DFT results

We ran HSE06 on Sc2Co2RuIr (space group C2/m) and found that its density of states within about 0.4 eV of the Fermi level is 0.404 states/eV per atom, its spin polarisation near the Fermi level is -11.08 %, its highest zone-centre vibration of the computed cell is 336.0 cm⁻¹ and its largest spin moment on one atom is 2.203 μB.
We ran PBEsol on nickel monoboride (space group Cmcm) (remark: without LO-TO splitting) and found that its highest zone-center phonon frequency is 789 cm⁻¹.
When Ta2Ru (space group P4/mmm) is calculated with r²SCAN, the resistivity times mean free path, ρλ (along c) is 26.55 10⁻¹⁶ Ω m² and the energy relative to the I4/mmm structure is 21.09 meV/atom.
We ran r²SCAN on CaF2 (space group Fm-3m) (+3% biaxial strain in the (110) plane) and found that its volume is 13.9 Å³ per atom. As measured, unstrained CaF2 (Fm-3m) has a volume of 13.59 Å³/atom (diffraction).